According to revTPSS, indium(III) telluride (In$_2$Te$_3$) in No. 44 has a volume of 36 Å³/atom. When In2Te3 (F-43m) is measured, the volume is 35.18 Å³/atom (diffraction). At the B3LYP level, α-calcium hydride shows a volume of 12 Å³/atom. As measured, it has a volume of 11.98 Å³/atom (diffraction). According to HSE06+D3, α-indium(I) chloride in No. 198 has a volume of 28 Å³/atom. As measured, it has a volume of 29.56 Å³/atom (diffraction). According to DFT (r2SCAN), CsGdHgSe$_3$ in No. 63 has a volume of 32 Å³/atom. Experimentally, it has a volume of 31.44 Å³/atom (153 K, diffraction). According to vdW-DF3-opt2, Ru$_2$TiSi in No. 225 has a volume of 13 Å³/atom. At the RPBE level, FeSi-type PtAl shows a volume of 15 Å³/atom. At the r2SCAN+U level, CuB2O4 in I-42d shows a volume of 9 Å³/atom. In experiments on it, the volume is 8.82 Å³/atom (diffraction). At the DFT (r2SCAN) level, PbFeO(BO3) in Pnma shows a volume of 13 Å³/atom. Experiment gives it a volume of 12.39 Å³/atom (293 K, diffraction). According to revPBE+D3, Co$_2$FeGa in No. 225 has a volume of 11 Å³/atom. Experimentally, it has a volume of 11.80 Å³/atom (diffraction). According to DFT (r2SCAN), cesium triborate (CsB$_3$O$_5$) in No. 19 has a volume of 14 Å³/atom. As measured, it has a volume of 13.35 Å³/atom (diffraction). At the HSE06+D3 level, rock-salt scandium nitride shows a volume of 11 Å³/atom. Measurements on it find a volume of 10.94 Å³/atom (diffraction). At the MACE-MPA-0 (a learned potential that was trained on PBE), at its own relaxed structure and not DFT's level, GdAg$_2$ in No. 139 shows a volume of 22 Å³/atom. Experimentally, it has a volume of 21.84 Å³/atom (diffraction). According to HSEsol, osmium sesquisilicide (Os$_2$Si$_3$) in No. 60 has a volume of 14 Å³/atom. In experiments on it, the volume is 13.74 Å³/atom (diffraction). According to rev-vdW-DF2, tetragonal rubidium dihydrogen phosphate has a volume of 13 Å³/atom. When RbH2PO4 (Fdd2) is measured, the volume is 13.04 Å³/atom (diffraction). According to B3LYP, B2 ScAu has a volume of 20 Å³/atom. In the lab, ScAu (Pm-3m) shows a volume of 19.14 Å³/atom (diffraction). At the r2SCAN+D4 level, monoclinic zinc diarsenide shows a volume of 23 Å³/atom. Experiment gives ZnAs2 (P21/c) a volume of 23.29 Å³/atom (diffraction). According to HSEsol, tungsten oxytetrafluoride (WOF$_4$) in No. 2 (remark: it relaxed far from the starting structure) has a volume of 19 Å³/atom. In experiments on WOF4 (C2/m), the volume is 14.86 Å³/atom (diffraction). At the PBE+D3 level, niobium pentafluoride (NbF$_5$) in No. 12 shows a volume of 15 Å³/atom. Experiment gives it a volume of 14.72 Å³/atom (diffraction). According to DFT (r2SCAN), rutile germania has a volume of 9 Å³/atom. As measured, it has a volume of 9.21 Å³/atom (diffraction). At the hybrid DFT (HSE06) level, YAg$_2$ in No. 139 shows a volume of 22 Å³/atom. At the r2SCAN0 level, fcc copper shows a volume of 12 Å³/atom. In experiments on Cu (Fm-3m), the volume is 11.83 Å³/atom (diffraction). According to r2SCANh, LaPdBi in No. 216 has a volume of 28 Å³/atom. At the AM05 level, nickel phosphorus trisulfide (NiPS$_3$) in No. 12 (remark: it relaxed far from the starting structure) shows a volume of 28 Å³/atom. At the DFT-PBEsol level, Tl4CdI6 in P4/mnc shows a volume of 35 Å³/atom. In the lab, it shows a volume of 37.16 Å³/atom (293 K, diffraction).